[PBE] Rh3Ge (Pm-3m): density of states within about 0.2 eV of the Fermi level = 1.242 states/eV per atom, mean Fermi velocity = 2.385 10⁵ m/s, shear modulus (Hill average) = 57.63 GPa, Young's modulus (Hill average) = 158.7 GPa, elastic constant C11 = 247.1 GPa, elastic constant C12 = 197.7 GPa
[PBEsol] orthorhombic InGaAlSb3 (Imm2), shear strain of +1.5% between the [010] and [100] directions: lowest optical phonon at the zone centre (negative if imaginary) = 41.43 cm⁻¹
[AM05] hexagonal close-packed Cd, (0001) biaxial strain, ε = -2%: theoretical band gap = 0.00 eV; vs experimental value: unstrained Cd (P63/mmc): band gap = 0 eV (a metal, no gap)
[PBEsol] Th2N2BrCl (P21/m), +3% biaxial strain in the (001) plane: mean electron mass = 0.71 m_e
[r2SCAN+rVV10] tetragonal SnCdO2 (P4mm), under 6 GPa pressure: volume = 14.7 Å³/atom
[r²SCAN] MnPt (Pm-3m) (remark: not the ground state): volume = 15.1 Å³/atom; vs experimental value: MnPt (P4/mmm): volume = 13.79 Å³/atom (diffraction)
[optB86b-vdW] trigonal MgZn2O3 (P3m1): hole mass (harmonic mean over directions) = 0.843 m_e
[rSCAN] Sc2InAlO6 (R3), R3 order with 54% unlike pairs (remark: doubtful: it includes the strain energy of another functional's geometry): energy of formation = -3.20 eV/atom